First-principles data

compound, space group, case, functional, remark, result, experiment
In₃P₂As, P3m1, -, GFN1-xTB (tight binding), -, second-order elastic constant C44 17.97 GPa, -
In₅GaP₅Sb, P3m1, -, r2SCAN, -, second-order elastic constant C44 25.66 GPa; ν_VRH 0.289; Vickers hardness (empirical model) 4.671 GPa; longitudinal acoustic velocity (polycrystalline average) 4.641 km/s; vt (polycrystal) 2.526 km/s; elastic Debye temperature θD 282.2 K, -
In₂AlP₂As, P3m1, -, GFN1-xTB (tight binding), -, second-order elastic constant C44 16.77 GPa; ν_VRH 0.345; Vickers hardness (empirical model) 3.274 GPa; longitudinal acoustic velocity (polycrystalline average) 4.562 km/s; vt (polycrystal) 2.221 km/s; elastic Debye temperature θD 254.8 K, -
Li₅AgO₂S, P4/mmm, -, MACE-MPA-0 (machine-learned potential), -, second-order elastic constant C44 28.56 GPa, -
MgCd₂ZnS₄, P3m1, -, SevenNet-0+D3(BJ) (machine-learned potential), -, second-order elastic constant C44 15.78 GPa; ν_VRH 0.362; longitudinal acoustic velocity (polycrystalline average) 4.613 km/s; vt (polycrystal) 2.145 km/s; elastic Debye temperature θD 252.9 K, -
Cr₂AlVSe₆, R3, -, MACE-MPA-0 (machine-learned potential), -, second-order elastic constant C44 34.96 GPa; ν_VRH 0.218; longitudinal acoustic velocity (polycrystalline average) 4.370 km/s; vt (polycrystal) 2.625 km/s; elastic Debye temperature θD 315.3 K, -
Sb₂TeSe, P3m1, -, PBE+D3(BJ), -, second-order elastic constant C44 39.98 GPa, -
WMoN2, P-3m1, -, SevenNet-l3i5 (machine-learned potential), -, second-order elastic constant C44 108.8 GPa; ν_VRH 0.330; longitudinal acoustic velocity (polycrystalline average) 6.251 km/s; vt (polycrystal) 3.149 km/s; elastic Debye temperature θD 483.2 K, -
Pb2OS, R-3m, -, MACE-MPA-0 (machine-learned potential), -, second-order elastic constant C44 19.92 GPa; ν_VRH 0.437; longitudinal acoustic velocity (polycrystalline average) 3.092 km/s; vt (polycrystal) 1.037 km/s; elastic Debye temperature θD 124.9 K, -
In₂PAs, P3m1, -, PBE, doubtful, second-order elastic constant C44 22.21 GPa; ν_VRH 0.292; Vickers hardness (empirical model) 3.875 GPa; longitudinal acoustic velocity (polycrystalline average) 4.195 km/s; vt (polycrystal) 2.272 km/s; elastic Debye temperature θD 248.5 K, -
ScLa₂InO₆, R3, -, MACE-MPA-0 (machine-learned potential), -, second-order elastic constant C44 54.84 GPa; ν_VRH 0.267; longitudinal acoustic velocity (polycrystalline average) 5.245 km/s; vt (polycrystal) 2.957 km/s; elastic Debye temperature θD 403.8 K, -
Mn₂SiO₄, I-42m, -, PET-OMat-S (machine-learned potential), not the ground state, second-order elastic constant C44 32.73 GPa; ν_VRH 0.368; longitudinal acoustic velocity (polycrystalline average) 5.967 km/s; vt (polycrystal) 2.725 km/s; elastic Debye temperature θD 377.2 K, "Mn2SiO4 (Pnma): Poisson's ratio 0.32 (single crystal, 295 K, Brillouin spectroscopy), longitudinal speed of sound 6.99 km/s (300 K, isotropic average, from elastic constants), Debye temperature 535 K (300 K, from elastic constants); Mn2SiO4 (olivine, Pnma): transverse speed of sound 3.636 km/s (single crystal, 298 K, Hill average of single-crystal constants, resonance)"
WC-type MoP, -, -, PET-OMat-S (machine-learned potential), -, second-order elastic constant C44 174.8 GPa; ν_VRH 0.224; longitudinal acoustic velocity (polycrystalline average) 7.395 km/s; vt (polycrystal) 4.412 km/s; elastic Debye temperature θD 596.3 K, "Debye temperature 573 K (hexagonal WC-type, single crystal, calorimetric, specific heat)"
Mn₃FeGe₄, R3, -, MACE-MPA-0 (machine-learned potential), -, second-order elastic constant C44 71.40 GPa; ν_VRH 0.229; longitudinal acoustic velocity (polycrystalline average) 5.056 km/s; vt (polycrystal) 2.998 km/s; elastic Debye temperature θD 416.6 K, -
Y₃InGa₂N₆, P3m1, -, PET-OMAD-S (machine-learned potential), -, second-order elastic constant C44 37.18 GPa, -
TiNbAl₂, P4/mmm, -, PET-OMat-S (machine-learned potential), -, second-order elastic constant C44 106.1 GPa; ν_VRH 0.300; longitudinal acoustic velocity (polycrystalline average) 6.421 km/s; vt (polycrystal) 3.433 km/s; elastic Debye temperature θD 447.5 K, -
YScAlN₃, P3m1, -, SevenNet-0+D3(BJ) (machine-learned potential), -, second-order elastic constant C44 114.6 GPa; ν_VRH 0.310; longitudinal acoustic velocity (polycrystalline average) 8.368 km/s; vt (polycrystal) 4.394 km/s; elastic Debye temperature θD 651.3 K, -
Mg₃Zn₃SSe₅, P3m1, -, PET-OMAD-S (machine-learned potential), -, second-order elastic constant C44 13.03 GPa; ν_VRH 0.350; longitudinal acoustic velocity (polycrystalline average) 4.360 km/s; vt (polycrystal) 2.095 km/s; elastic Debye temperature θD 244.4 K, -
Pd₆GeSi₂, P-6, -, PET-MAD-S 1.6 (machine-learned potential), -, second-order elastic constant C44 71.82 GPa; ν_VRH 0.383; longitudinal acoustic velocity (polycrystalline average) 4.730 km/s; vt (polycrystal) 2.058 km/s; elastic Debye temperature θD 284.2 K, -
delta-VN, -, -, PBEsol, -, second-order elastic constant C44 135.2 GPa; ν_VRH 0.281; longitudinal acoustic velocity (polycrystalline average) 9.548 km/s; vt (polycrystal) 5.270 km/s; elastic Debye temperature θD 857.8 K, "Debye temperature 420 K (calorimetric); VN (Fm-3m): C44 133 GPa (film, line-focus acoustic microscopy), Poisson's ratio 0.256 (film, VRH average of measured elastic constants)"
ScHfC2, R-3m, -, SevenNet-0 (machine-learned potential), -, second-order elastic constant C44 135.8 GPa; ν_VRH 0.258; longitudinal acoustic velocity (polycrystalline average) 6.912 km/s; vt (polycrystal) 3.947 km/s; elastic Debye temperature θD 557.7 K, -
Ta₂Nb₃P₅, R-3m, -, PET-MAD-S 1.6 (machine-learned potential), -, second-order elastic constant C44 75.20 GPa; ν_VRH 0.337; longitudinal acoustic velocity (polycrystalline average) 5.333 km/s; vt (polycrystal) 2.647 km/s; elastic Debye temperature θD 348.0 K, -
ZnLi, Pm-3m, -, PBEsol, -, second-order elastic constant C44 51.48 GPa; ν_VRH 0.290, -
PtSn, Pm-3m, -, PBEsol, -, second-order elastic constant C44 3.57 GPa; ν_VRH 0.482; longitudinal acoustic velocity (polycrystalline average) 3.251 km/s; vt (polycrystal) 0.602 km/s; elastic Debye temperature θD 77.61 K, -
LiPd₂Sn, Fm-3m, -, PBEsol, -, second-order elastic constant C44 64.09 GPa; ν_VRH 0.406, -
InGaAlP₃, P3m1, fixed InGaAlAs₃ cell, PET-MAD-S 1.6 (machine-learned potential), -, second-order elastic constant C44 34.16 GPa; ν_VRH 0.185; longitudinal acoustic velocity (polycrystalline average) 5.353 km/s; vt (polycrystal) 3.328 km/s; elastic Debye temperature θD 375.0 K, -
fcc Ti, -, -, AM05, -, second-order elastic constant C44 59.57 GPa; ν_VRH 0.351; longitudinal acoustic velocity (polycrystalline average) 5.885 km/s; vt (polycrystal) 2.817 km/s; elastic Debye temperature θD 368.9 K, "Ti (P63/mmc): Poisson's ratio 0.31 (polycrystal, 298 K), transverse speed of sound 3.11 km/s (polycrystal, 293 K), Debye temperature 420 K (compiled low-temperature limit); Ti (phase not stated): longitudinal speed of sound 6070 m/s, or 6.07 km/s (polycrystal, 293 K, isotropic, unbounded solid)"
rhombohedral KNbO₃, R3m, -, r2SCAN, -, second-order elastic constant C44 35.00 GPa; ν_VRH 0.335; longitudinal acoustic velocity (polycrystalline average) 6.404 km/s; vt (polycrystal) 3.188 km/s; elastic Debye temperature θD 452.9 K, -
rock salt YBi, Fm-3m, -, AM05, -, second-order elastic constant C44 20.99 GPa; ν_VRH 0.265; longitudinal acoustic velocity (polycrystalline average) 3.624 km/s; vt (polycrystal) 2.048 km/s; elastic Debye temperature θD 217.1 K, -
CdI2-type SnSe₂, -, -, PET-MAD-S 1.6+D3(BJ) (machine-learned potential), -, second-order elastic constant C44 9.77 GPa; ν_VRH 0.279, -
Ag, Fm-3m, -, PBEsol, -, second-order elastic constant C44 55.03 GPa; ν_VRH 0.362; longitudinal acoustic velocity (polycrystalline average) 3.942 km/s; vt (polycrystal) 1.831 km/s; elastic Debye temperature θD 240.6 K, "C44 46.1 GPa (A1, single crystal, 298 K, adiabatic), Poisson's ratio 0.38 (bulk), longitudinal speed of sound 3.7 km/s, transverse speed of sound 1660 m/s, Debye temperature 225 K (bulk)"
CsAu3NI, P3m1, -, PET-OMAD-S (machine-learned potential), -, second-order elastic constant C44 6.89 GPa, -